Calculated properties

compound; symmetry; system; functional; remark; result; lab value
Cd2SSe; R-3m; +0.8% biaxial strain in the (0001) plane; PBE+D3; doubtful: the average over energy may be far from the value at the Fermi level itself, and can even change the other way; density of states within about 0.2 eV of the Fermi energy 0.107 states/eV per atom; -
RuCoPdSi6; I4mm; +3.6% biaxial strain in the (110) plane; LDA; -; density of states within about 0.2 eV of the Fermi energy 0.423 states/eV per atom; -
YbSi; Cmcm; +1.6% uniaxial strain along [100], other dimensions held; GGA-PBEsol; -; "density of states within about 0.2 eV of the Fermi energy 0.403 states/eV per atom; E(ε) − E(0) 1.812 meV/atom; applied uniaxial stress (σ > 0 for tension) 1.617 GPa"; -
MnMoN2; P63/mmc; -; GGA-PBEsol; -; "density of states within about 0.2 eV of the Fermi energy 0.441 states/eV per atom; maximum local spin moment 2.033 μB"; -
CoFe; R-3m; +1.5% uniaxial strain along [0001], other dimensions held; GGA-PBEsol; doubtful; "density of states within about 0.2 eV of the Fermi energy 1.206 states/eV per atom; spin polarization ratio near the Fermi energy -41.56 %"; -
L10 CoNi; -; at 15 GPa; vdW-DF-cx; -; "density of states within about 0.2 eV of the Fermi energy 1.070 states/eV per atom; average electron speed at the Fermi level 3.465 10⁵ m/s; spin polarization ratio near the Fermi energy -71.36 %; maximum local spin moment 1.549 μB"; CoNi (alloy, Fm-3m) at ambient pressure: ordered moment 1.8 μB (for Co, neutron diffuse scattering)
ordered Sn0.5Ge0.25Si0.25; Pmm2; -0.5% uniaxial strain along [001]; GGA-PBE; doubtful; density of states within about 0.2 eV of the Fermi energy 0.076 states/eV per atom; -
Ca2LaGeP; P4mm; -; PBEsol+D3(BJ); -; density of states within about 0.2 eV of the Fermi energy 0.373 states/eV per atom; -
Ag3Cu3Pb2; Pmm2; -; TPSS; -; density of states within about 0.2 eV of the Fermi energy 0.273 states/eV per atom; -
CdMnO2; R-3m; +2.4% biaxial strain in the (0001) plane, other dimensions held; r²SCAN; doubtful; "density of states within about 0.2 eV of the Fermi energy 0.065 states/eV per atom; spin polarization ratio near the Fermi energy 87.75 %"; -
CsCl-type CoSi; -; -; TPSS; -; "density of states within about 0.2 eV of the Fermi energy 0.726 states/eV per atom; spin polarization ratio near the Fermi energy -61.13 %; maximum local spin moment 0.676 μB"; -
Nb4AsP3; Pmm2; -; GGA-PBEsol; doubtful; density of states within about 0.2 eV of the Fermi energy 0.130 states/eV per atom; -
Mg5In; P-62m; -; r²SCAN; doubtful; density of states within about 0.2 eV of the Fermi energy 0.433 states/eV per atom; -
CoB; Pnma; -; TPSS; doubtful; density of states within about 0.2 eV of the Fermi energy 0.198 states/eV per atom; -
CoAl; P213; -; GGA-PBE; -; "density of states within about 0.2 eV of the Fermi energy 0.796 states/eV per atom; spin polarization ratio near the Fermi energy -10.28 %; maximum local spin moment 0.372 μB"; -
NbSnS4; -; sheet; AM05; -; density of states within about 0.2 eV of the Fermi energy 0.456 states/eV per atom; -
La2FeCoSi2; P-4m2; -; LDA; -; density of states within about 0.2 eV of the Fermi energy 0.544 states/eV per atom; -
AgCu2Bi; F-43m; on the lattice of AgCu2Sn; GGA-PBEsol; -; "density of states within about 0.2 eV of the Fermi energy 0.339 states/eV per atom; average electron speed at the Fermi level 7.502 10⁵ m/s"; -
TaMoN2; P-3m1; on the lattice of VMoN2; r²SCAN; -; "density of states within about 0.2 eV of the Fermi energy 0.340 states/eV per atom; average electron speed at the Fermi level 6.894 10⁵ m/s"; -
RhCu2Al6; C2/m; -; GGA-PBE; doubtful; density of states within about 0.2 eV of the Fermi energy 0.288 states/eV per atom; -
TaNbCN; P-6m2; +1% biaxial strain in the (0001) plane; GGA-PBEsol; -; "density of states within about 0.2 eV of the Fermi energy 0.503 states/eV per atom; E(ε) − E(0) 4.627 meV/atom; ⟨σ∥⟩ (tension positive) 7.066 GPa"; -
Ga2Se2Te; -; two-dimensional (2D) nanosheet; rSCAN; -; density of states within about 0.2 eV of the Fermi energy 0.232 states/eV per atom; -
SrGa2; P6/mmm; -; GGA-PBE; -; "density of states within about 0.2 eV of the Fermi energy 0.461 states/eV per atom; average electron speed at the Fermi level 5.199 10⁵ m/s"; -
LiZr2S4; C2/m; -; r²SCAN; -; density of states within about 0.2 eV of the Fermi energy 0.341 states/eV per atom; -
W3GeSi5; Fmm2; +4.5% biaxial strain in the (001) plane; PW91; doubtful: the average over energy may be far from the value at the Fermi level itself, and can even change the other way; density of states within about 0.2 eV of the Fermi energy 0.104 states/eV per atom; -
Hf3TiC2N2; P4mm; -; PW91; -; density of states within about 0.2 eV of the Fermi energy 0.247 states/eV per atom; -
ordered LiGaS0.5Se1.5; P3m1; -; r²SCAN+D4; doubtful; density of states within about 0.2 eV of the Fermi energy 0.049 states/eV per atom; -
InAlAs2; Amm2; on the lattice of InAlSb2; TPSS; -; "density of states within about 0.2 eV of the Fermi energy 0.453 states/eV per atom; average electron speed at the Fermi level 5.825 10⁵ m/s"; -
sudburyite (PdSb); -; -; GGA-PBEsol; -; "density of states within about 0.2 eV of the Fermi energy 0.438 states/eV per atom; average electron speed at the Fermi level 8.186 10⁵ m/s"; -
VNbO4; I-4m2; -0.5% biaxial strain in the (001) plane; GGA-PBEsol; -; "density of states within about 0.2 eV of the Fermi energy 0.534 states/eV per atom; spin polarization ratio near the Fermi energy 88.98 %; maximum local spin moment 1.649 μB; E(ε) − E(0) 0.246 meV/atom; ⟨σ∥⟩ (tension positive) -1.278 GPa"; -
Fe2Co3Pt3; P-4m2; +1.6% biaxial strain in the (001) plane; rSCAN; -; "density of states within about 0.2 eV of the Fermi energy 0.609 states/eV per atom; spin polarization ratio near the Fermi energy -56.82 %; maximum local spin moment 3.292 μB"; -
ordered Mg0.5Cd0.5Te; P4/mmm; -; revPBE; -; "density of states within about 0.2 eV of the Fermi energy 0.225 states/eV per atom; average electron speed at the Fermi level 4.270 10⁵ m/s"; -